Calculated properties

| Formula | Space group | Case | experiment | Method | Remark | Result |
|---|---|---|---|---|---|---|
| RbSrCl₃(001) surface | Pnma, #62 | thickness t = 7.6 Å | - | r²SCAN+SOC | - | IP 6.95 eV |
| Li2HfCl6 | R-3 | sheet, 2 layers | - | r²SCAN+D3(BJ) | - | CBM depth below vacuum 3.77 eV |
| Sc₃Au₂Al₃Zn | Cm, #8 | - | - | r²SCAN+SOC | - | average volume per atom 18.0 Å³/atom |
| MnCoZn2 | I4/mmm | (100) surface, 3.6 Å film | - | PBEsol | - | magnetic moment 1.09 μB per atom |
| chalcopyrite-type zinc germanium phosphide | - | rhodium substituting for germanium, 1 out of 10 | undoped ZnGeP2 (I-42d): band gap 2.0 eV (single crystal, absorption edge and electroreflectance) | PBEsol | - | calculated largest gap near E_F 0.376 eV; calculated E_LUMO − E_HOMO 0.000 eV |
| KCdCO3F | P-6c2 | Cl substituting for O, 1 in 18 | - | HSE06 | doubtful: it includes the strain energy of another functional's geometry | substitutional energy 4.81 eV |
| Sr2PtZn | Amm2 | (010) surface, 8.9 Å film | - | HSE06 | - | calculated band-gap energy 0.00 eV |
| MoSi2-type Ti₂Pd | I4/mmm, #139 | bismuth substituting for palladium, 1 out of 9 | - | r²SCAN+SOC | doubtful | substitutional energy 1.81 eV |
| Ti5PdSb2 | I4/mcm | (101) surface, 11.5 Å film | - | PBEsol | - | D(E) averaged from about 0.2 eV below to about 0.2 eV above E_F 1.300 states/eV per atom |
| Ba₄SrSn₃O₁₂ | Im3̄m, #229 | neutral hydrogen at an interstitial site, relative to the pure elements, supercell of 40 atoms | - | HSE06 | doubtful: it includes the strain energy of another functional's geometry | formation enthalpy -2.39 eV |
| ceria | - | thin (111)-oriented layer, approx. thickness 9 Å, S instead of the outermost O | - | HSE06 | - | CBM depth below vacuum 6.10 eV |
| SrCoSi(100) surface | P4/nmm, #129 | thickness t = 9.7 Å | - | r²SCAN | - | vacuum work function 3.10 eV |
| MoAlB₄ | Immm, #71 | sulfur substituting for boron, 1 out of 16 | - | r²SCAN+SOC | - | D(E) averaged from about 0.4 eV below to about 0.4 eV above E_F 0.247 states/eV per atom |
| MgZn3O4 | Cmcm | (100) surface, 7.8 Å film | - | PBEsol | - | surface formation energy 2.81 J m⁻² |
| ZrPd₉Sb₂ | P4/mmm, #123 | neutral oxygen at an interstitial site, relative to the pure elements, supercell of 24 atoms | - | r²SCAN | - | formation enthalpy -1.03 eV |
| YSO(110) surface | Cmce, #64 | thickness t = 7.7 Å | - | HSE06 | - | CBM depth below vacuum 2.05 eV |
| In2AsSb | I-42d | (110) surface, 8.9 Å film | - | HSE06 | - | IP 5.09 eV |
| CaCo2Sn2 | I4/mmm | - | - | PBEsol | - | bulk modulus B 87 GPa |
| FeNb2S6 | C2/m | sheet, 2 layers | - | SOGGA | - | D(E) averaged from about 0.2 eV below to about 0.2 eV above E_F 0.373 states/eV per atom; spin polarisation in the vicinity of the Fermi level -56.18 %; largest local spin magnetic moment μ_spin 2.217 μB |
| V₂Ga | - | thin (110)-oriented layer, approx. thickness 11 Å, Al instead of the outermost Ga | - | r²SCAN | - | D(E) averaged from about 0.2 eV below to about 0.2 eV above E_F 0.741 states/eV per atom; spin polarisation in the vicinity of the Fermi level -5.59 %; largest local spin magnetic moment μ_spin 1.488 μB |
| Y₂TiNbGe₂ | P4̄m2, #115 | neutral niobium on the yttrium site, relative to the pure elements, supercell of 24 atoms | - | PBEsol | - | formation enthalpy 1.22 eV |
| rutile GeO2 | P42/mnm | Ni substituting for Ge, 1 in 16 | undoped GeO2 (rutile, P42/mnm): band gap 4.68 eV (10 K, optical absorption) | DD-r²SCANH | doubtful | calculated largest gap near E_F 3.359 eV |
| Ta₃B₄ | Immm, #71 | scandium substituting for tantalum (7-fold site), 1 out of 15 | - | r²SCAN | - | D(E) averaged from about 0.4 eV below to about 0.4 eV above E_F 0.233 states/eV per atom |
| AlB2-type BaGa₂ | - | - | - | PBEsol | - | average volume per atom 27.8 Å³/atom |